Calculated properties

When Be3ScN3 (No. 194) is calculated with r²SCANh, the calculated electronic band gap is 2.4 eV.
We ran HSE06 with spin-orbit coupling on wurtzite boron phosphide (No. 186) and found that its calculated electronic band gap is 1.7 eV. Experimentally, BP (adamantine, F-43m) has a band gap of 2.0 eV (300 K).
When K3SrTeBr3 (No. 123) is calculated with r²SCAN+rVV10, the calculated electronic band gap is 2.8 eV.
When Ti7TcO16 (No. 15) is calculated with DFT-r2SCAN, the calculated electronic band gap is 1.3 eV.
When Co3Ni2Ga (No. 12) is calculated with DFT-r2SCAN, the calculated electronic band gap is 0.0 eV.
We ran HSE06 with spin-orbit coupling on Bi4GeTe7 (No. 164) and found that its calculated electronic band gap is 0.0 eV. In experiments on it, the band gap is 0.17 eV (layered, alternating Bi2Te3 quintuple and GeBi2Te4 septuple layers, PbBi4Te7 type, single crystal, 23 K, ARPES).
We ran r²SCAN+rVV10 on AcScS3 (Pnma) and found that its calculated electronic band gap is 2.1 eV.
We ran DFT-HSE06 on Na2SnSe3 (Cmc21) and found that its calculated electronic band gap is 2.3 eV.
We ran DFT-PBEsol on LaTiN2 (No. 129) and found that its calculated electronic band gap is 0.0 eV.
We ran DFT-HSE06 on GaS2 (No. 2) and found that its calculated electronic band gap is 2.2 eV.
When Li6TaSb17O48 (No. 5) is calculated with DFT-HSE06, the calculated electronic band gap is 2.5 eV.
We ran DD-RSH-CAM with spin-orbit coupling on KAg2SbS4 (No. 121) and found that its calculated electronic band gap is 1.9 eV.
When RbNi18Al12Te2 (P4/mmm) is calculated with DFT-r2SCAN, the calculated electronic band gap is 0.0 eV.
We ran DFT-HSE06 on ZrSn2 (No. 63) and found that its calculated electronic band gap is 0.0 eV.
When Rb7Mo3O13 (No. 2) is calculated with r²SCAN+U, the calculated electronic band gap is 1.9 eV.
We ran DFT-HSE06 on Pb2HfO6 (P2/c) and found that its calculated electronic band gap is 1.7 eV.
We ran DFT-HSE06 on Ta2SiTe4 (No. 2) and found that its calculated electronic band gap is 0.3 eV.
We ran HSE06+D3 on cinnabar cadmium telluride and found that its calculated electronic band gap is 1.1 eV. Experiment gives CdTe (phase not stated) a band gap of 1.44 eV (298 K, one of two polymorphs).
We ran DFT-HSE06 on Li7Ag32AuF40 (No. 3) and found that its calculated electronic band gap is 1.2 eV.
When LuNiB4 (No. 139) is calculated with DFT-r2SCAN, the calculated electronic band gap is 0.0 eV.
When Ba8Ta16PoO24(PO3)(PO4)15 (No. 146) is calculated with DFT-HSE06, the calculated electronic band gap is 2.6 eV.
When ZnBe3Te4 (No. 156) is calculated with DD-r²SCANH with spin-orbit coupling, the calculated electronic band gap is 2.5 eV.
When TlGeCl3 (No. 7) is calculated with DFT-HSE06, the calculated electronic band gap is 3.8 eV.
We ran DFT-HSE06 on Na2CaMg(PO4)2 (No. 14) and found that its calculated electronic band gap is 7.2 eV.